{"compound": "ScAlO3 (scandium aluminum oxide)", "space_group": "C2/m", "system": "(100)-oriented surface, slab thickness = 12.3 Å", "method": "PBEsol", "ionization energy [eV]": 6.50}
{"compound": "Fe4Pt5Ni7", "space_group": "Cmm2", "method": "WC", "density of states within about 0.4 eV of the Fermi level [states/eV per atom]": 0.939, "spin polarisation near the Fermi level [%]": -45.76, "largest spin moment on one atom [μB]": 3.026}
{"compound": "MgCdZn2O4", "space_group": "Amm2", "method": "PBEsol", "hole mass (harmonic mean over directions) [m_e]": 0.486}
{"compound": "InGaS2 (indium gallium sulfide)", "space_group": "Pmn21", "method": "PBEsol", "bulk modulus [GPa]": 35}
{"compound": "PtS2", "system": "Al substituting for Pt in a sheet, 25% Al", "method": "WC", "remark": "doubtful: the moment doesn't fit the electron count, so bands are partly filled on this k-mesh", "net spin moment of the cell [μB]": 0.564, "largest spin moment on one atom [μB]": 0.049}
{"compound": "Pt5InAs", "space_group": "P4/mmm", "system": "Sn substituting for In, 1 in 4", "method": "PBE", "density of states within about 0.4 eV of the Fermi level [states/eV per atom]": 0.281}
{"compound": "Ni2AlAs (nickel aluminum arsenide)", "space_group": "Pmc21", "system": "(010)-oriented surface, slab thickness = 11.4 Å", "method": "PBE", "mean distance to the nearest neighbour [Å]": 2.356, "distance between the film's outermost nuclei [Å]": 10.59, "shortest distance between two atoms [Å]": 2.270}
{"compound": "MgSiO3", "space_group": "C2/m", "system": "neutral Mg-on-Si antisite, 30-atom cell, from the pure elements", "method": "PBEsol", "formation energy [eV]": 4.22}
{"compound": "S", "space_group": "Pm-3m", "method": "r2SCAN+D3(BJ)", "volume [Å³/atom]": 16.7, "observed": "S (Fddd): volume 25.76 Å³/atom (298 K, diffraction)"}
{"compound": "CoNiSi4", "space_group": "R-3m", "system": "(11-20) surface, 7.5 Å film", "method": "PBEsol", "surface energy [J/m2]": 1.76}
{"compound": "Ti2CN", "space_group": "P4/mmm", "system": "(110) surface, 8.5 Å film", "method": "PBEsol", "mean distance to the nearest neighbour [Å]": 2.057, "distance between the film's outermost nuclei [Å]": 6.497, "shortest distance between two atoms [Å]": 1.970}
{"compound": "SnC", "space_group": "Pnnm", "system": "(001) surface, 7.1 Å film", "method": "PW91", "density of states within about 0.2 eV of the Fermi level [states/eV per atom]": 0.254}
{"compound": "β-Si3N4", "space_group": "P63/m", "system": "neutral interstitial N, supercell of 28 atoms, under silicon-rich conditions", "method": "revPBE", "remark": "doubtful: it includes the strain energy of another functional's geometry", "formation energy [eV]": 7.06}
{"compound": "In2Al2S5O", "space_group": "C2", "method": "PBEsol", "mean electron effective mass [m_e]": 0.15}
{"compound": "alpha′-Ag3In(111) surface", "space_group": "Pm-3m", "system": "slab thickness = 14.7 Å", "method": "LDA", "remark": "doubtful: it includes the strain energy of another functional's geometry", "surface energy [J/m2]": 1.00}
{"compound": "D03-ordered Fe3Co", "method": "PBE", "net magnetic moment [μB/atom]": 2.32, "observed": "Fe0.75Co0.25 (alloy, Im-3m): saturation moment per atom 2.45 μB (magnetization)"}
{"compound": "AlBN2", "space_group": "Pm", "system": "neutral interstitial N, supercell of 32 atoms", "method": "PBEsol", "largest shift of a host atom [Å]": 0.862}
{"compound": "AlBr3 (aluminum bromide)", "space_group": "C2/m", "system": "freestanding sheet, 2 monolayers", "method": "PBEsol+D3(BJ)", "computed band gap [eV]": 3.82}
{"compound": "GeSb2Se2Te2", "space_group": "R3m", "system": "substitutional Sn on the Sb site (site 2 of 2), 1 of 8 replaced", "method": "AM05", "computed gap between filled and empty levels [eV]": 0.000}
{"compound": "Cd4S2SeTe", "space_group": "R3m", "system": "neutral Se-on-S antisite (site 2 of 2), 32-atom cell, μi = μi(pure element)", "method": "WC", "remark": "doubtful: it includes the strain energy of another functional's geometry", "formation energy [eV]": 0.19}
{"compound": "BiCuSeO", "space_group": "P4/nmm", "method": "PBE", "lattice constant a [Å]": 3.955, "lattice constant c [Å]": 9.101, "observed": "a = 3.921, c = 8.913 Å (298 K)"}
{"compound": "B1 MgO(001) surface", "system": "slab thickness = 8.5 Å", "method": "HSEsol", "ionization energy [eV]": 6.43, "observed": "MgO (Fm-3m): ionisation energy 6.7 eV (MIES)"}
{"compound": "ScAgP2S6", "space_group": "P-31c", "system": "freestanding sheet, 1 monolayer", "method": "PBE+D3(BJ)", "formation energy [eV/atom]": -0.69}
{"compound": "YSc2N3", "space_group": "P-3m1", "system": "(10-10) surface, 11.4 Å film", "method": "PBE", "surface energy [J/m2]": 2.83}